First-principles data

[HSE06] GdIBr (space group Pm): computed min. direct gap = 1.12 eV, computed SOC-corrected band gap = 1.10 eV
[HSE06] Fe2Cr(PO4)3 (space group R-3c): computed min. direct gap = 4.05 eV
[r2SCAN] NaBe2InF8 (space group C2/m): computed min. direct gap = 5.43 eV
[HSE06] Cs3K3MnBr8 (space group R-3m): computed min. direct gap = 4.50 eV
[HSE06] Sr3TeS2 (space group P-3m1): computed min. direct gap = 2.98 eV, computed SOC-corrected band gap = 2.06 eV, computed direct gap E_g,dir with spin-orbit coupling included = 2.91 eV
[HSE06] BiTiAsO5 (space group P-1): computed min. direct gap = 3.72 eV, computed SOC-corrected band gap = 3.29 eV, computed direct gap E_g,dir with spin-orbit coupling included = 3.60 eV
[HSE06] KPdPS4 (space group I4/mcm): computed min. direct gap = 2.69 eV, computed SOC-corrected band gap = 2.48 eV
[HSE06] LiUSiO5 (space group C2/c): computed min. direct gap = 3.99 eV
[HSE06] C6H4Cu2N4S2 (space group P21/c): computed min. direct gap = 2.08 eV, computed SOC-corrected band gap = 2.05 eV
[r²SCAN+U] AgHgNiF6 (space group C2/c): computed min. direct gap = 1.03 eV, computed SOC-corrected band gap = 0.93 eV
[HSE06] ZrS2 (space group Fd-3m): computed min. direct gap = 1.25 eV, computed SOC-corrected band gap = 1.22 eV; vs experiment: ZrS2 (1T, P-3m1): band gap = 1.7 eV
[HSE06] LiMnI3 (space group C2/m): computed min. direct gap = 4.22 eV, computed SOC-corrected band gap = 3.99 eV